Computed values

formula & symmetry & case & measured & functional & remark & result \\
\hline
GaAl$_{2}$Sb$_{3}$ & C222, no. 21 & - & - & HSE06 & - & calculated E$_{gap}$ 1.28 eV \\
Mg$_{2}$Pb$_{3}$S$_{3}$Se$_{2}$ & R$\bar{3}$m, no. 166 & - & - & r2SCAN & - & ΔH$_{f}$ -0.99 eV/atom \\
BaSrIn2Al2 & P4mm & - & - & HSE06 & - & DOS within ~0.4 eV of E$_{F}$ 0.241 states/eV per atom \\
CaTi$_{2}$Ir$_{3}$ & P4/mmm, no. 123 & - & - & r2SCAN & - & ΔH$_{f}$ -0.83 eV/atom \\
Na$_{2}$Te$_{5}$ & C2/m, no. 12 & - & - & LDA & doubtful: it includes the strain energy of another functional's geometry & ΔH$_{f}$ -0.32 eV/atom \\
YAgIn5 & P4/mmm & - & - & optB88-vdW & - & DOS within ~0.2 eV of E$_{F}$ 0.462 states/eV per atom \\
NbCu$_{3}$ & I4/mmm, no. 139 & - & - & LDA & without LO-TO splitting & highest Γ-point phonon frequency 246 cm^-1 \\
Ca$_{3}$Ga$_{2}$O$_{6}$ & I4/mmm, no. 139 & external pressure of 9 GPa & - & r2SCAN & - & static ε$_{r}$ 22.2 \\
AgSnSb & F$\bar{4}$3m, no. 216 & +1.5% [001] uniaxial strain & - & vdW-DF2 & - & V/N 30.6 Å³/atom \\
NaSrInF$_{6}$ & P312, no. 149 & external pressure of 2.5 GPa & - & HSE06 & - & calculated E$_{gap}$ 7.89 eV \\
SnFCl & P4/nmm, no. 129 & - & - & QSGW & - & calculated smallest direct gap 5.041 eV \\
Y$_{2}$CuGa & Fm$\bar{3}$m, no. 225 & - & - & PET-OMat-S (machine-learned potential) & - & V/N 22.2 Å³/atom \\
In$_{2}$BAl$_{2}$Sb$_{5}$ & Imm2, no. 44 & - & - & PBEsol & - & Debye temperature Θ$_{D}$ from the average sound velocity 250.9 K \\
Co$_{7}$Ag & Fm$\bar{3}$m, no. 225 & - & - & MACE-MPA-0 (machine-learned potential) & - & bulk modulus B 181 GPa \\
CaTl$_{2}$O$_{2}$ & R$\bar{3}$m, no. 166 & - & - & r2SCAN+D3(BJ) & - & lowest zone-center optical phonon frequency (negative if imaginary) 35.64 cm^-1; lattice thermal conductivity at room temperature, averaged over x, y and z 3.955 W m⁻¹ K⁻¹; lattice thermal conductivity perpendicular to the c axis at room temperature 5.344 W m⁻¹ K⁻¹; c-axis component of the lattice thermal conductivity tensor at room temperature 1.178 W m⁻¹ K⁻¹; orientation-averaged phonon thermal conductivity at room temperature for isotopically pure material 3.981 W m⁻¹ K⁻¹ \\
FeMnO$_{3}$ & R$\bar{3}$, no. 148 & - & - & HSE06 & doubtful: the run may have ended in a false, metastable or unconverged electronic or spin state; without LO-TO splitting & highest Γ-point phonon frequency 834 cm^-1 \\
In$_{2}$Al$_{2}$As$_{3}$Sb & R3m, no. 160 & +3% [1$\bar{1}$00] uniaxial strain & - & r2SCAN & - & E$_{strained}$ − E$_{unstrained}$ 6.248 meV per atom; uniaxial stress σ (positive in tension) 2.456 GPa \\
PtSbTe & Pmn2$_{1}$, no. 31 & - & - & r2SCAN & - & unit-cell edge length a 4.179 Å; lattice parameter b 5.479 Å; c lattice constant 6.575 Å; calculated density 9.805 g/cm^3; avg. NN distance r$_{NN}$ 2.699 Å \\
InGaAs$_{2}$ & Pmn2$_{1}$, no. 31 & - & - & r2SCAN & - & calculated density 5.443 g/cm^3; avg. NN distance r$_{NN}$ 2.498 Å; unit-cell edge length a 4.143 Å; lattice parameter b 7.226 Å; c lattice constant 6.815 Å; average distance from the As site to its 4 nearest neighbors 2.552 Å \\
NiAu$_{2}$Zn & Pmmm, no. 47 & - & - & vdW-DF2 & - & ΔH$_{f}$ -0.03 eV/atom \\
K2NaLiZn2Te4 & C222 & - & - & PET-OMAD-S (machine-learned potential) & - & ΔH$_{f}$ -0.76 eV/atom \\
Ga$_{2}$AlN$_{3}$ & P3m1, no. 156 & +3% [0001] uniaxial strain & Ga2AlN3 (alloy, P63mc): band gap = 4.09 eV (film, photoluminescence peak) & HLE17 & - & calculated E$_{gap}$ 2.56 eV \\
Sn$_{5}$CdSe$_{6}$ & C2/m, no. 12 & with the lattice vectors of Sn$_{5}$GeSe$_{6}$ & - & r2SCAN & - & avg. NN distance r$_{NN}$ 2.905 Å; average distance from the Cd site to its 6 nearest neighbors 2.887 Å \\
Cu$_{3}$In & Pm$\bar{3}$m, no. 221 & - & - & MS2 & - & V/N 13.6 Å³/atom \\
CuHg$_{2}$InTeS$_{3}$ & P1, no. 1 & with the lattice vectors of CuHg$_{2}$GaTeS$_{3}$ & - & HISS+SOC & - & calculated E$_{gap}$ 1.17 eV \\
MgHfF$_{6}$ & Fm$\bar{3}$m, no. 225 & - & - & LDA & - & m$_{e}$* 0.61 m_0 \\
Hg$_{3}$Zn$_{5}$S$_{5}$Se$_{3}$ & P3m1, no. 156 & biaxial ε$_{∥}$ = -1.2%, (0001) plane & - & HSE06 & - & calculated smallest direct gap 0.672 eV; E$_{strained}$ − E$_{unstrained}$ 2.309 meV per atom; mean biaxial stress (tension positive) -1.347 GPa \\
SrCa$_{3}$S$_{4}$ & P4/mmm, no. 123 & +0.75% [110] uniaxial strain & - & HSE06 & without LO-TO splitting & highest Γ-point phonon frequency 291 cm^-1 \\
W4Rh & R-3m & - & - & MACE-MPA-0 (machine-learned potential) & without LO-TO splitting & highest Γ-point phonon frequency 133 cm^-1 \\
ScMoSnN & P-6m2 & - & - & SevenNet-0 (machine-learned potential) & - & V/N 15.4 Å³/atom \\
SrCo$_{2}$Ge$_{2}$ & I4/mmm, no. 139 & - & - & BEEF-vdW & - & ΔH$_{f}$ -0.39 eV/atom \\
Sc$_{2}$CuAg & P4/mmm, no. 123 & - & - & PBEsol & doubtful: the cell and its end members may not have kept one structure & ΔH$_{mix}$ relative to ScAg (Pm$\bar{3}$m) and ScCu (Pm$\bar{3}$m) 24.94 meV per atom \\